Calculated properties

| Formula | Symmetry | Case | Functional | Remark | Result | expt. |
|---|---|---|---|---|---|---|
| In$_2$Pb$_3$O$_5$Se | No. 123 | - | EV93 | doubtful | ε$_∞$ (isotropic average) 9.071; n$_∞$ (orientational average) 3.012 | - |
| NiSrSO$_6$ | No. 149 | - | GGA-PBEsol | doubtful | ε$_∞$ (isotropic average) 6.574; n$_∞$ (orientational average) 2.564 | - |
| Pb$_3$Mg$_3$Se$_5$Te | No. 156 | - | GGA-PBEsol | doubtful | ε$_∞$ (isotropic average) 7.437; n$_∞$ (orientational average) 2.727 | - |
| Pb2CdS2Se | Imm2 | - | GGA-PBEsol | doubtful | ε$_∞$ (isotropic average) 15.88; n$_∞$ (orientational average) 3.985 | - |
| TiSiO4 | Pmmm | - | GGA-PBEsol | doubtful | ε$_∞$ (isotropic average) 5.814; n$_∞$ (orientational average) 2.411 | - |
| TiBaSe$_3$ | No. 156 | - | GGA-PBEsol | doubtful | ε$_∞$ (isotropic average) 15.68; n$_∞$ (orientational average) 3.960 | TiBaSe3 (P31c): refractive index = 4.1 (along c, polarised FTIR with ellipsometry) |
| Cs$_2$PoI$_6$ | No. 225 | biaxially strained by +1.5% in the (110) plane | GGA-PBEsol | - | ε$_∞$ (isotropic average) 5.310; n$_∞$ (orientational average) 2.304 | - |
| rutile-type ZrO$_2$ | No. 136 | - | DFT-LDA | - | ε$_∞$ (isotropic average) 5.142; n$_∞$ (orientational average) 2.268; Δn (n$_e$ − n$_o$) 0.141 | ZrO2 (baddeleyite, P21/c): size of the birefringence = 0.07 (greatest minus least index); ZrO2 (cubic, Fm-3m): refractive index = 2.15 (single crystal, at 589 nm); ZrO2 (phase not stated): electronic permittivity = 4.84 |
| FeC6Si2N6 | P-3m1 | - | SOGGA11 | - | ε$_∞$ (isotropic average) 3.736; n$_∞$ (orientational average) 1.933; Δn (n$_e$ − n$_o$) -0.279 | - |
| C$_{13}$H$_{11}$Br$_2$N$_2$Sb | No. 8 | under 8 GPa | r²SCAN+D3(BJ) | - | ε$_∞$ (isotropic average) 4.640; n$_∞$ (orientational average) 2.154 | - |
| ZnSe | No. 186 | -2.4% strain applied along the [11$\bar{2}$0] axis | GGA-PBEsol | doubtful | ε$_∞$ (isotropic average) 7.404; n$_∞$ (orientational average) 2.721 | unstrained ZnSe (F-43m): electronic permittivity = 6.1 (300 K); unstrained ZnSe (phase not stated): refractive index = 2.39 (single crystal, at 10600 nm, cubic) |
| Zn$_2$BaO$_3$ | No. 71 | - | HLE16 | - | ε$_∞$ (isotropic average) 3.763; n$_∞$ (orientational average) 1.940 | - |
| Tl2CdGeS4 | I-42m | - | GGA-PBEsol | doubtful | ε$_∞$ (isotropic average) 8.270; n$_∞$ (orientational average) 2.876 | - |
| double perovskite ZnUBa$_2$O$_6$ | - | biaxially strained by +1.5% in the (001) plane | EV93 | - | ε$_∞$ (isotropic average) 4.660; n$_∞$ (orientational average) 2.159 | - |
| Zn$_6$CdSe$_7$ | No. 160 | - | GGA-PBEsol | doubtful | ε$_∞$ (isotropic average) 7.589; n$_∞$ (orientational average) 2.755 | - |
| AlGaTe$_3$ | No. 36 | - | AK13 | - | ε$_∞$ (isotropic average) 8.386; n$_∞$ (orientational average) 2.896 | - |
| ScKFr$_2$Cl$_6$ | No. 225 | - | GGA-PBEsol | - | ε$_∞$ (isotropic average) 2.918; strong optical absorption onset E$_{onset}$ at 10 μm⁻¹ 4.370 eV; R(589 nm) 9.171 %; refractive index n (λ = 589 nm) 1.869; k (589 nm) 0.000; refractive index n (λ = 193 nm) 1.723 | - |
| FeBa$_2$H$_6$ | No. 225 | - | GGA-PBEsol | doubtful | ε$_∞$ (isotropic average) 4.934; n$_∞$ (orientational average) 2.221 | - |
| Ag$_2$SrTe$_2$ | No. 164 | - | GGA-PBEsol | doubtful | ε$_∞$ (isotropic average) 9.733; n$_∞$ (orientational average) 3.120 | - |
| delafossite CuInO2 | R-3m | -1.5% uniaxial strain along [1-100] | GGA-PBEsol | doubtful | ε$_∞$ (isotropic average) 5.522; n$_∞$ (orientational average) 2.350 | - |
| Sr$_3$AsClBr$_2$ | No. 123 | - | GGA-PBEsol | - | ε$_∞$ (isotropic average) 4.886; n$_∞$ (orientational average) 2.210 | - |
| tetragonal BaTiO3 | P4mm | - | PBEsol+U | - | ε$_∞$ (isotropic average) 5.737; n$_∞$ (orientational average) 2.395; Δn (n$_e$ − n$_o$) -0.124 | electronic permittivity = 5.76 (approximate, square of visible refractive index 2.4), refractive index = 2.4 (average), size of the birefringence = 0.064 (single crystal, at 600 nm) |
| BiSb$_3$P$_4$Se$_4$ | No. 1 | - | r²SCAN+D3(BJ) | doubtful | ε$_∞$ (isotropic average) 10.85; n$_∞$ (orientational average) 3.294 | - |
| SrTe$_3$ | No. 113 | - | GAM | doubtful | ε$_∞$ (isotropic average) 11.04; n$_∞$ (orientational average) 3.323 | - |